Computed values

1. SrCaHfIrO6 in I-4: DFT-PBE magnetic moment 0.07 μ_B/atom
2. RbCl in Pm-3m, -1% biaxial strain in the (110) plane: PBEsol+SOC (remark: doubtful) mh* (harmonic average over directions) 1.360 mₑ
3. LaBiAl2O6 in P4/mmm, tetragonal: DFT-r2SCAN mh* (harmonic average over directions) 1.156 mₑ
4. GeSnS3Se in P3m1, trigonal, -4.5% isotropic strain within the (0001) plane: r2SCAN+D3(BJ) lattice parameter along the a axis 3.419 Å, unit-cell edge length c 12.27 Å, density ρ 4.899 g cm⁻³, ⟨dNN⟩ 2.474 Å, smallest first-neighbour distance of germanium 2.404 Å, distance from germanium to the furthest atom in its first coordination sphere 2.407 Å
5. SnHfSiO6 in P2, monoclinic, at 1.5 GPa: HSE06@PBE calculated smallest valence-to-conduction band gap at the same k-point 5.308 eV
6. FeO in Fm-3m, -1% biaxial strain in the (001) plane: LAK magnetic moment 2.00 μ_B/atom
7. GeInSbSe4 in I-4m2, tetragonal, lattice parameters set to GeBiSbSe4 values: DFT-PBE (remark: doubtful) mean density of states in a window of roughly ±0.2 eV centred on EF 0.311 states/eV per atom
8. Ag4NBr in P-43m, cubic: DFT-PBEsol E_form 0.54 eV atom⁻¹
9. AuIn2 in R3m, rhombohedral: vdW-DF-cx (remark: doubtful: it includes the strain energy of another functional's geometry) E_form -0.05 eV atom⁻¹ [experiment: AuIn2 (Fm-3m): formation enthalpy -18 kcal/mol (298.15 K)]
10. CrWN2 in P-6m2, -1% biaxial strain in the (0001) plane: DFT-PBEsol magnetic moment 0.06 μ_B/atom
11. SiGe in R3m, rhombohedral, +0.8% isotropic strain within the (0001) plane: Tersoff (force field) energy difference ΔE with respect to the unstrained lattice 1.676 meV atom⁻¹, average in-plane normal stress (+ tensile, − compressive) 1.560 GPa
12. CuIr2P2I2 in F-43m, cubic: MACE-MPA-0 (machine-learned potential) (remark: without LO-TO splitting) top zone-centre optical mode 335 1/cm
13. Sc2GaAlO6 in P-6m2, hexagonal, +0.75% isotropic strain within the (10-10) plane: DFT (LDA) calculated Eg 3.02 eV
14. Hg6SSe5 in P3m1, trigonal, lattice parameters set to Cd6SSe5 values: PET-MAD-S 1.6 (machine-learned potential) VRH shear modulus G 12.62 GPa, VRH Young's modulus 35.21 GPa, single-crystal elastic constant C11 73.57 GPa, single-crystal elastic constant C12 49.89 GPa, single-crystal elastic constant C13 42.77 GPa, single-crystal elastic constant C33 85.38 GPa
15. Cd2STe in P3m1, +3% biaxial strain in the (0001) plane: B3LYP calculated Eg 1.18 eV
16. CdZn3STe3 in Pm, monoclinic, -1% isotropic strain within the (001) plane: DFT-PBE distance from tellurium to the furthest atom in its first coordination sphere 2.858 Å, strain along the (001) plane normal 0.928 %
17. CuAu-ordered GaInP2 in P-4m2, tetragonal, ε_biax = +2.4% in the (001) plane, all other strains zero: DFT-PBEsol frequency of the lowest Γ-point optical mode (negative values denote imaginary frequencies) 83.11 1/cm
18. AsTeCl, sheet: DFT-HSE06 electron affinity (EA) 3.69 eV
19. MgGe3Zn2O6 in P3m1, trigonal: DFT-r2SCAN volume 15.1 Å^3/atom
20. SiGe5N8 in Pm, monoclinic: TPSS calculated smallest valence-to-conduction band gap at the same k-point 2.602 eV
21. Na2La2Ti3O10 in I4/mmm, tetragonal, at 4 GPa: DFT-PBEsol (remark: doubtful) mh* (harmonic average over directions) 1.510 mₑ
22. rocksalt LaS, at 1 GPa: DFT-PBE mean density of states in a window of roughly ±0.2 eV centred on EF 0.577 states/eV per atom, ⟨vF⟩ 6.891 10⁵ m/s, Drude plasma energy ħω_p averaged over directions 5.747 eV, ρ × λ (directional average) 11.18 10⁻¹⁶ Ω m²
23. W2MoO9 in P-3m1, trigonal: PET-OMat-S (machine-learned potential) VRH shear modulus G 131.8 GPa, VRH Young's modulus 326.9 GPa, single-crystal elastic constant C11 388.7 GPa, single-crystal elastic constant C12 92.88 GPa, single-crystal elastic constant C13 153.5 GPa, single-crystal elastic constant C33 311.8 GPa
24. Al in Fm-3m, at 12 GPa: DFT-r2SCAN volume 14.3 Å^3/atom [experiment: Al (Fm-3m) at ambient pressure: volume 16.60 Å³/atom (diffraction)]
25. Pt2GeSi in Pmn21, orthorhombic, -0.5% isotropic strain within the (010) plane: DFT-PBE calculated Eg 0.00 eV
26. WMoN2 in P3m1, trigonal, +2.4% isotropic strain within the (0001) plane: DFT-r2SCAN calculated Eg 0.00 eV
27. ScIn3O6 in R3, rhombohedral, -1.5% isotropic strain within the (0001) plane: WC energy difference ΔE with respect to the unstrained lattice 5.586 meV atom⁻¹, average in-plane normal stress (+ tensile, − compressive) -4.768 GPa
28. Be3InPBi2 in P-6m2: PET-MAD-S 1.6 (machine-learned potential) volume 21.6 Å^3/atom
29. In3Ga2N4As in Imm2: PET-OMat-S (machine-learned potential) E_form -0.05 eV atom⁻¹
30. MnCoNi2 in Pmm2, orthorhombic, ε_biax = -4.5% in the (001) plane, all other strains zero: DFT-PBEsol ⟨dNN⟩ 2.355 Å, smallest first-neighbour distance of nickel 2.355 Å, distance from nickel to the furthest atom in its first coordination sphere 2.430 Å
31. AlF3 in Pm-3m, cubic, initial space group: Pm-3m: DFT-r2SCAN calculated Eg 8.54 eV [experiment: AlF3 (R-3c): band gap 11.0 eV (approximate value)]
32. ScInAlN3 in P-3m1, trigonal: DFT-PBE single-crystal elastic constant C13 85.90 GPa, single-crystal elastic constant C33 428.4 GPa, single-crystal elastic constant C44 116.0 GPa, Poisson's ratio (Hill) 0.241, aggregate compressional wave velocity VP 7.938 km/s, vt (polycrystal) 4.637 km/s